DFT results

PBEsol gives SnCdCu$_2$Te$_2$S$_2$ in Fmm2 a bulk modulus B of 60 GPa.
PBEsol predicts that the (11$\bar{2}$0) facet of ordered PbSe$_{0.5}$Te$_{0.5}$ in R$\bar{3}$m (8.9 Å slab) has an average nearest-neighbour interatomic distance of 2.905 angstrom, a z$_{max}$ − z$_{min}$ of the slab's atomic positions of 6.929 angstrom and a shortest nearest-neighbor distance of 2.857 angstrom.
PBE predicts that the (10$\bar{1}$0) facet of SnAuY in P6$_3$mc (8.2 Å slab) has an average nearest-neighbour interatomic distance of 2.879 angstrom, a z$_{max}$ − z$_{min}$ of the slab's atomic positions of 7.039 angstrom and a shortest nearest-neighbor distance of 2.810 angstrom.
HSE06 gives the (11$\bar{2}$0) facet of ordered PbS$_{0.5}$Se$_{0.5}$ in R$\bar{3}$m (8.6 Å slab) a computed bandgap energy of 1.9 eV. In the lab, bulk PbS0.5Se0.5 (alloy, Fm-3m) shows a band gap of 0.33 eV (300 K).
LDA gives the (11$\bar{2}$0) facet of Zn$_2$MgTe$_3$ in P3m1 (6.5 Å slab) (remark: doubtful: it includes the strain energy of another functional's geometry) a surface energy of 0.4 J m⁻².
WC gives the (110) surface of WP in I41md (6.8 Å film) a computed bandgap energy of 0.0 eV. In the lab, bulk WP (Pnma) shows a band gap of 0 eV (a metal, no gap).
PBEsol gives the (1 0 0) facet of ordered RuP$_{0.5}$Sb$_{0.5}$ in Pmn2$_1$ (9.4 Å slab) a density of electronic states g(E) within roughly 0.2 eV on either side of the Fermi level of 0.759 states/eV per atom.
PBE predicts that a neutral O vacancy (6-fold site) in Al$_2$YLaO$_6$ in R32 (40-atom supercell, elemental reference states) (remark: doubtful: it includes the strain energy of another functional's geometry) has a formation enthalpy of 6.1 eV.
r2SCAN predicts that TaW in Cmmm (remark: doubtful: it includes the strain energy of another functional's geometry) has an E$_f$ of -0.1 eV per atom.
PBE predicts that substitutional Sn on the Sb site in ordered InSb$_{0.25}$As$_{0.75}$ in P$\bar{4}$3m (1 of 4 replaced) has a lattice constant a of 6.308 angstrom, an avg. dopant–NN distance (4 neighbors) of 2.790 angstrom and a volumetric strain based on volume per atom of 0.101 %.
PBEsol gives a (0001)-cut slab of Al$_2$O$_3$ (around 13 angstroms thick, outermost aluminum swapped out for scandium) a computed bandgap energy of 1.9 eV.
rev-vdW-DF2 predicts that an isolated sheet of alpha-PbO (2L) has a cleavage energy of 0.3 J m⁻².